First-principles data

VSnSe4, two-dimensional structure, +1.5% biaxial strain in its plane; PW91; E_vac − E_F 5.76 eV
In6GaAs7 (space group R3m), +0.5% biaxial strain in the (0001) plane; DFT (LDA); V/N 27.1 Å3/atom
CdCoSe2 (space group Cm); DFT-PBEsol; heat of formation -0.15 eV per atom
ordered GaTe0.5Se0.5 (space group #156); MACE-MPA-0+D3(BJ) (machine-learned potential); V/N 26.9 Å3/atom
ZnZrI6 (space group #146); DFT (LDA); theoretical bandgap 1.26 eV
YCu (space group Pm-3m); DFT-PBE; crystallographic density D_x 6.002 g/cc; mean nearest-neighbor separation 3.015 Å; a-axis lattice constant 3.481 Å; average Y-site bond length (8 nearest neighbors) 3.015 Å; vs experiment: a = 3.476 Å (CsCl type, 298 K)
GeSi2N4 (space group #11); PET-MAD-S 1.6 (machine-learned potential); heat of formation -0.93 eV per atom
IrPt3Ge2Si2 (space group #6), +3% biaxial strain in the (001) plane; DFT-PBE; average DOS within approximately ±0.2 eV of the Fermi level 0.287 states/eV per atom; energy relative to the unstrained structure 22.30 meV per atom; half-trace of the in-plane stress tensor (compression negative) 7.219 GPa
Si3Sb4 (space group #176); DFT-PBE; average DOS within approximately ±0.4 eV of the Fermi level 0.330 states/eV per atom
MnSiSb2 (space group P3m1), +3% biaxial strain in the (0001) plane; DFT-r2SCAN; average DOS within approximately ±0.2 eV of the Fermi level 0.355 states/eV per atom; average band velocity magnitude at E_F 5.380 10⁵ m/s; spin polarization near the Fermi level -23.25 %; largest single-site spin moment (m_max) 3.915 μB
hcp aluminium, -1.6% biaxial strain in the (0001) plane; SevenNet-l3i5 (machine-learned potential); energy relative to the unstrained structure 3.387 meV per atom; half-trace of the in-plane stress tensor (compression negative) -2.254 GPa
ordered W0.25Mo0.75S2 (space group #25), -1.2% biaxial strain in the (010) plane; optB88-vdW (remark: doubtful); m_e* 0.69 m0
TiGe2O6 (space group C2); DFT-HSE06; theoretical direct band gap 5.871 eV
InCl (space group Cmcm); DFT-PBEsol (remark: doubtful); one-third of the trace of the high-frequency dielectric tensor 7.326; orientationally averaged refractive index in the long-wavelength limit 2.707
hcp Ru (space group P63/mmc), at 10 GPa; GFN1-xTB (tight binding); V/N 13.5 Å3/atom; vs experiment: Ru (P63/mmc) at ambient pressure: volume = 13.55 Å³/atom (diffraction)
GeO2 (germanium oxide) (space group #194); LAK (remark: doubtful: it includes the strain energy of another functional's geometry); heat of formation -1.63 eV per atom; vs experiment: GeO2 (amorphous): formation enthalpy = -128.4 kcal/mol (298 K)